| Compound | Space group | System | Method | Remark | Result | measured |
|---|---|---|---|---|---|---|
| W$_2$Ti | No. 65 | on the lattice of W2Mo | r2SCAN | - | mean distance to the closest neighbouring atom 2.725 Å; average Ti-site bond length (8 nearest neighbors) 2.746 Å | - |
| BaSrAuZn | No. 160 | - | PBEsol | - | volume per atom 35.5 A^3/atom | - |
| LiMgH$_3$ | No. 161 | - | r2SCAN | - | volume per atom 9.4 A^3/atom | - |
| Mg$_2$SeTe | No. 166 | -0.5% uniaxial strain along [1-100] | r2SCAN | doubtful: the differences between the cells may be largely numerical noise or rounding | direction-averaged lattice contribution to the thermal conductivity at 300 K 2.584 W/(m·K); isotropic average of the lattice thermal conductivity tensor at 300 K in the absence of isotopic disorder 2.617 W/(m·K) | - |
| L12 FePt$_3$ | - | - | PBEsol+DMFT | not the ground state | largest local d moment surviving at long times in the paramagnet 2.923 μ_B; max. instantaneous d moment 3.060 μ_B | - |
| LiPd2Cu9 | P-3m1 | - | PBEsol | - | heat of formation -0.08 eV per atom | - |
| AlBiSe | No. 11 | - | r2SCAN+D3(BJ) | - | lattice constant a 6.230 Å; unit cell dimension b 3.981 Å; lattice parameter c 7.492 Å; ρ 5.835 g/cm3; mean distance to the closest neighbouring atom 2.539 Å; lattice parameter β (conventional cell) 105.3 deg | - |
| SnPtS$_4$ | No. 164 | +3% uniaxial strain along [1-100] | OFR2 | - | calculated VBM–CBM gap 0.67 eV | - |
| BaO$_3$ | No. 41 | at 5 GPa | HSE06 | - | calculated VBM–CBM gap 4.77 eV | - |
| Sc$_2$CoPd | No. 123 | - | MACE-MPA-0 (machine-learned potential) | without LO-TO splitting | ω$_{max}$(Γ) 258 cm-1 | - |
| 2H delafossite silver aluminum oxide | - | +1.5% uniaxial strain along [1-100] | OFR2 | - | volume per atom 11.1 A^3/atom | unstrained AgAlO2 (P63/mmc): volume 11.09 Å³/atom (diffraction) |
| ZnCd$_2$O$_3$ | No. 9 | - | MACE-MPA-0 (machine-learned potential) | - | volume per atom 15.3 A^3/atom | - |
| ZrTaSi$_2$ | No. 26 | - | TM | - | heat of formation -0.81 eV per atom | - |
| PbTe$_2$ | No. 140 | - | N12 | - | D(E) averaged from about 0.2 eV below to about 0.2 eV above E$_F$ 0.150 states/eV per atom | - |
| Cs$_2$O$_8$IBr | No. 119 | +1.5% biaxial strain in the (001) plane, other dimensions held | r2SCAN | - | wavenumber of the lowest-lying optical phonon at the Brillouin zone centre (negative if imaginary) -37.52 cm-1; average high-frequency dielectric constant 2.404; zero-frequency electronic refractive index (directional average) 1.550; birefringence n$_∥$ − n$_⊥$ relative to the optic axis -0.005 | - |
| NbCu$_2$ | No. 191 | on the lattice of NbAu2 | PBEsol | - | ρ$_{0λ}$ within the basal plane 36.84 10⁻¹⁶ Ω m²; c-axis resistivity scaling figure of merit (ρ$_{0λ}$) 10.27 10⁻¹⁶ Ω m² | - |
| Al$_3$BAs$_4$ | No. 160 | - | PBEsol | - | heat of formation -0.17 eV per atom | - |
| hafnium monosulfide | No. 194 | on the lattice of TiS | HSE06 | - | calculated VBM–CBM gap 0.00 eV | - |
| Mo$_2$SiGe$_3$ | No. 38 | - | SCAN | - | calculated VBM–CBM gap 0.00 eV | - |
| ZrMoSi2 | P21/m | - | r2SCAN | - | heat of formation -0.55 eV per atom | - |
| BiSbAlS$_4$Cl | No. 8 | - | Hartree-Fock+SOC | - | calculated direct band gap 7.376 eV | - |
| BaCu2HfSe4 | I222 | - | r2SCAN | - | volume per atom 27.2 A^3/atom | - |
| LiZnSeCl | No. 160 | - | r2SCAN | - | direction-averaged lattice contribution to the thermal conductivity at 300 K 7.205 W/(m·K); phonon thermal conductivity perpendicular to the c-axis at 300 K 8.792 W/(m·K); phonon thermal conductivity along the c-axis at 300 K 4.032 W/(m·K); isotropic average of the lattice thermal conductivity tensor at 300 K in the absence of isotopic disorder 7.466 W/(m·K) | - |
| Li$_2$Ga$_2$SeS$_3$ | No. 5 | - | r2SCAN | - | heat of formation -1.17 eV per atom | - |